{"formula": "B1 CsF", "xc": "revPBE+D3", "εs": 10.9, "measured": "static permittivity = 8.08 (293 K)"}
{"formula": "Co2FeSi", "sg": "Fm-3m", "xc": "vdW-DF-cx", "a-axis length [Å]": 5.567, "measured": "a = 5.64 Å (298 K)"}
{"formula": "orthorhombic PbBr2", "xc": "HSE", "ΔEf [eV per atom]": -1.00, "measured": "formation enthalpy = -279 kJ/mol (PbCl2 type)"}
{"formula": "Ca3Cr2Si3O12", "sg": "Ia-3d", "xc": "PBE0", "calculated direct band gap [eV]": 6.19}
{"formula": "KYbSiS4", "sg": "P21", "xc": "LAK", "Yb spin magnetic moment ms [Bohr magnetons]": 0.76}
{"formula": "Cs2Cd3Te4", "sg": "Ibam", "xc": "r2SCAN-L", "ΔEf [eV per atom]": -0.86}
{"formula": "pyrophanite (MnTiO3)", "sg": "R-3", "xc": "revPBE", "remark": "the highest polar mode's", "TO phonon frequency at Γ [cm^-1]": 623}
{"formula": "elpasolite Cs2AgBiBr6", "xc": "r²SCAN", "orientation-averaged shear modulus G [GPa]": 9.61, "Young's modulus of a randomly oriented polycrystal [GPa]": 25.5, "isotropic Poisson's ratio": 0.327, "second-order elastic constant C11 [GPa]": 41.4, "second-order elastic constant C12 [GPa]": 16.3, "second-order elastic constant C13 [GPa]": 16.3, "measured": "Young's modulus = 22.6 GPa, C11 = 44.5 GPa (by inelastic x-ray scattering, on a single crystal), C12 = 19.4 GPa (single crystal, 293 K, Brillouin light scattering)"}